Calculated properties

Within DFT-PBE, Mg3Cd3Zn2S8 (C2/m) (at 6 GPa) is found to have a cell volume per atom of 17.4 Å³ per atom.
ordered Zr0.5Ti0.5O2 (I-4m2) (under uniaxial strain of -3% in the [001] direction) was studied in DFT-PBE, where its cell volume per atom equals 13.0 Å³ per atom.
Within DFT-r2SCAN, AuGa4 (Ccce) is found to have a cell volume per atom of 18.4 Å³ per atom.
Within DFT-r2SCAN, Co2Pt3Si10 (I4/mmm) (+1.2% (001) biaxial strain) is found to have a cell volume per atom of 14.6 Å³ per atom.
Zn2As2O7 (C2/m) (+1% (010) biaxial strain) was studied in DFT-r2SCAN, where its cell volume per atom equals 12.0 Å³ per atom. Measurements on unstrained Zn2As2O7 (C2/c) find a volume of 12.13 Å³/atom (240 K, diffraction).
TiPdSi2 (P21/m) (-1.2% (100) biaxial strain) was studied in PET-OMAD-S (machine-learned potential), where its cell volume per atom equals 14.5 Å³ per atom.
Mg2ZnO3 (P-3m1) (+0.5% (11-20) biaxial strain) was studied in DFT-PBEsol, where its cell volume per atom equals 9.5 Å³ per atom.
Within DFT-PBEsol, Li2LaBiS4 (C2/m) is found to have a cell volume per atom of 21.5 Å³ per atom.